AM05 gives CsBr₃ (R3̄m, #166) (remark: doubtful: it includes the strain energy of another functional's geometry) a ΔEf of -1.01 eV per atom. When CsBr3 (Pnma) is measured, the formation enthalpy is -432.6 kJ/mol, or -1.121 eV/atom (298.15 K, National Bureau of Standards evaluation of measurements).
DFT-PBEsol predicts that Hg₄CdSe₄Te (Imm2, #44) (using the Hg₄ZnSe₄Te cell parameters) (remark: without LO-TO splitting) has a highest phonon wavenumber at q = 0 (without LO–TO splitting) of 189 cm⁻¹.
PBEsol+DMFT predicts that MnNi3S4 (P-43m) (-0.75% biaxial strain in the (110) plane) has a largest screened d-shell local moment in the paramagnetic phase of 0.117 μB, a highest instantaneous on-site magnetic moment of the d electrons of 1.985 μB and a quasiparticle mass enhancement of 1.342.
r²SCAN+SOC predicts that Ti₂B (R3m, #160) has a mean density of states in a window of roughly ±0.2 eV centred on EF of 0.668 states/eV per atom.
hybrid DFT (HSE06) gives CdSiGeO₅ (C2/c, #15) a theoretical VBM–CBM gap of 3.87 eV.
vdW-DF-C09 gives Mg4LaY (F-43m) a lowest zone-center optical phonon frequency (negative if imaginary) of 77.63 cm⁻¹.
DFT-PBEsol predicts that Ba₂SrAl₂O₆ (C2/m, #12) has a lowest zone-center optical phonon frequency (negative if imaginary) of 22.28 cm⁻¹.
DD-RSH-CAM gives LuCuO₂ (P6₃/mmc, #194) (under biaxial strain of -1.5% in the (101̄0) plane) a theoretical VBM–CBM gap of 4.96 eV.
optB88-vdW gives YSnN₂ (R3̄m, #166) a cell volume per atom of 15.3 Å3/atom.
DFT (r2SCAN) gives KSnH (Ama2) a lowest zone-center optical phonon frequency (negative if imaginary) of 38.62 cm⁻¹.
DFT (LDA) predicts that cubic Li₃Bi (Fm3̄m, #225) has a theoretical VBM–CBM gap of 0.46 eV. In the lab, Li3Bi (Fm-3m) shows a band gap of 0.7 eV (thermal gap).
mTASK predicts that HgZn₃Se₃Te (P3m1, #156) has a conduction-band effective mass of 0.12 m0.
DD-r²SCANH predicts that γ-TaNO (under biaxial strain of -0.8% in the (001) plane) has a theoretical Eg (direct) of 3.913 eV. Experiment gives unstrained TaNO (C2/m) a smallest direct gap of 2.59 eV (powder, optical).
hybrid DFT (HSE06) gives AlGeP (P3m1) a lowest zone-center optical phonon frequency (negative if imaginary) of 75.82 cm⁻¹.
DFT (LDA) gives SrInCuS₃ (Cmcm, #63) a lowest zone-center optical phonon frequency (negative if imaginary) of 46.95 cm⁻¹.
DFT (LDA) gives Ti₂HgCl₄ (C2/m, #12) (P = 1.5 GPa) (remark: without LO-TO splitting) a highest phonon wavenumber at q = 0 (without LO–TO splitting) of 427 cm⁻¹.
DFT-PBEsol predicts that VNi (Pm3̄m, #221) has a density ρ of 7.653 g/cm^3, an average nearest-neighbor distance ⟨dNN⟩ of 2.491 Å, a cell length a of 2.876 Å and an average nearest-neighbor distance at the 8-coordinate Ni site of 2.491 Å.
PBEsol+DMFT gives Fe₂CoNi (F222, #22) a theoretical VBM–CBM gap of 0.00 eV.
optB88-vdW predicts that Ta3TiW4 (Cmmm) has a theoretical VBM–CBM gap of 0.00 eV.
DFT (LDA) gives MgAl₂SeSTe₂ (P1, #1) a cell volume per atom of 26.8 Å3/atom.
DFT-PBEsol gives In₂GaAl₂P₃Sb₂ (Cm, #8) a hole effective mass (harmonic mean over directions) of 0.275 m0, a highest zone-center phonon frequency of the computed cell of 411.4 cm⁻¹ and an enthalpy of mixing ΔH_mix from the Imm2 end members Ga₃Al₂P₃Sb₂ and In₃Al₂P₃Sb₂ of -1.693 meV/atom.
DFT (LDA) predicts that AgBiOSe (P4/nmm, #129) (biaxially strained by +3% in the (110) plane, cell otherwise fixed) has a strain energy of 18.69 meV/atom and a mean in-plane stress σ∥ (positive = tensile) of 5.030 GPa.
DFT-PBEsol predicts that Mg₃Cd₂ZnSe₆ (P3m1, #156) has a cell volume per atom of 26.2 Å3/atom.
BEEF-vdW predicts that Ca2HfNbN4 (P2/m) has a ΔEf of -1.36 eV per atom.